Compound, Space group, System, Theory, Remark, Result, experiment
trigonal Co3MgO4, "P3m1, no. 156", -, PET-OMat-S (machine-learned potential), -, elastic stiffness coefficient c44 25.25 GPa, -
GaAl2Sb3, P3m1, -, PBE+D3(BJ)-ATM+SOC, -, calculated band gap 0.35 eV, -
trigonal HgPb2STe2, "P3m1, no. 156", in the unit cell of Cd2HgSTe2, PBE, -, elastic stiffness coefficient c11 31.53 GPa; elastic stiffness coefficient c12 36.64 GPa; elastic stiffness coefficient c13 35.26 GPa; elastic stiffness coefficient c33 58.30 GPa; elastic stiffness coefficient c44 -39.91 GPa, -
tetragonal PbCdCu2O4, "P4mm, no. 99", -, rev-vdW-DF2, doubtful, max. atomic spin moment ms 0.109 Bohr magnetons, -
tetragonal CoMnSrAs2, "I-4m2, no. 119", -, MACE-MPA-0 (machine-learned potential), -, enthalpy of formation -0.61 eV per atom, -
cubic perovskite lead metastannate, "Pm-3m, no. 221", -, PBEsol, -, V/N 13.5 Å³ per atom, PbSnO3 (Fd-3m): volume 15.39 Å³/atom (diffraction)
HfSi3O8, Cmmm, -, PBE, -, electron band mass 0.71 m₀, -
monoclinic AgLiNa6S4, "C2/m, no. 12", -1% biaxial strain parallel to (010), PET-OMat-S (machine-learned potential), -, E_strain 0.787 meV/atom; average in-plane stress (σxx + σyy)/2 (tensile > 0) -0.543 GPa, -